{"formula": "Mn₂IrCo₂PdGa₂", "sg": "P4mm, tetragonal", "xc": "MACE-MPA-0 (machine-learned potential)", "volume [Å³/atom]": 13.3}
{"formula": "MnPt₃", "sg": "P4/mmm, tetragonal", "expt.": "MnPt3 (Pm-3m): volume 14.83 Å³/atom (diffraction)", "xc": "PBEsol", "volume [Å³/atom]": 14.4}
{"formula": "Y₈CoAg₂", "sg": "C2/m, monoclinic", "case": "-0.75% uniaxial strain along [001]", "xc": "MACE-MPA-0 (machine-learned potential)", "volume [Å³/atom]": 26.6}
{"formula": "ordered PbHgS₀.₅Te₁.₅", "sg": "C2/m, monoclinic", "xc": "r2SCAN", "volume [Å³/atom]": 30.6}
{"formula": "GeIn2Te4", "sg": "I-4", "xc": "r2SCAN", "volume [Å³/atom]": 37.4}
{"formula": "BaTaO₃", "sg": "Pm-3m, cubic", "xc": "LDA", "volume [Å³/atom]": 13.3}
{"formula": "ordered Hg₀.₅Cd₀.₅S₀.₇₅Se₀.₂₅", "sg": "Pmm2, orthorhombic", "xc": "HSE06", "volume [Å³/atom]": 26.6}
{"formula": "RhPt3", "sg": "Pm-3m", "case": "+2.4% biaxial strain in the (001) plane", "xc": "PBEsol", "volume [Å³/atom]": 14.9}
{"formula": "Sn₃Zn₂Te₅", "sg": "R-3m, rhombohedral", "xc": "PET-MAD-S 1.6 (machine-learned potential)", "volume [Å³/atom]": 28.5}
{"formula": "Ni₃Cu₇", "sg": "C2/m, monoclinic", "xc": "PET-OMat-S (machine-learned potential)", "volume [Å³/atom]": 11.4}
{"formula": "CaYIr2Ga", "sg": "Imm2", "xc": "r2SCAN", "volume [Å³/atom]": 20.2}
{"formula": "ordered NaAlSe₀.₅S₁.₅", "sg": "C2, monoclinic", "xc": "PBEsol", "volume [Å³/atom]": 23.0}
{"formula": "Ga₂F₃", "sg": "C2/m, monoclinic", "case": "at 4 GPa", "xc": "PET-OMAD-S (machine-learned potential)", "volume [Å³/atom]": 13.2}
{"formula": "Fe₂Ni", "sg": "P-3m1, trigonal", "xc": "MACE-MPA-0 (machine-learned potential)", "volume [Å³/atom]": 11.7}
{"formula": "SnGe₄Si₇", "sg": "P3m1, trigonal", "xc": "PBEsol", "volume [Å³/atom]": 22.0}
{"formula": "ordered Zr₀.₇₅Hf₀.₂₅Se₀.₅Te₁.₅", "sg": "P2/m, monoclinic", "case": "+1.2% biaxial strain in the (010) plane", "xc": "r2SCAN+rVV10", "volume [Å³/atom]": 30.6}
{"formula": "BeCd₃TeSe₃", "sg": "R3m, rhombohedral", "xc": "PBE0-1/3", "volume [Å³/atom]": 26.7}
{"formula": "BaZnGe₂O₆", "sg": "R-3, rhombohedral", "xc": "HSE06", "volume [Å³/atom]": 14.1}
{"formula": "Mg₂Y₆N", "sg": "Fm-3m, cubic", "case": "-1.6% biaxial strain in the (001) plane", "xc": "r2SCAN+SOC", "volume [Å³/atom]": 26.3}
{"formula": "Hg2Cd5S4Se3", "sg": "R3m", "xc": "PBEsol", "volume [Å³/atom]": 26.5}
{"formula": "Si₂CN₄", "sg": "Aea2, orthorhombic", "xc": "GFN1-xTB (tight binding)", "volume [Å³/atom]": 14.3}
{"formula": "γ-TaNO", "case": "-0.8% biaxial strain in the (100) plane", "expt.": "unstrained TaNO (C2/m): volume 13.51 Å³/atom (diffraction)", "xc": "r2SCAN", "volume [Å³/atom]": 13.4}
{"formula": "VHfCN", "sg": "R3m, rhombohedral", "case": "+0.75% uniaxial strain along [1-100]", "xc": "r2SCAN", "volume [Å³/atom]": 10.4}
{"formula": "Sc₄NiIn₃", "sg": "P4/mmm, tetragonal", "case": "no spin", "xc": "r2SCAN", "volume [Å³/atom]": 20.7}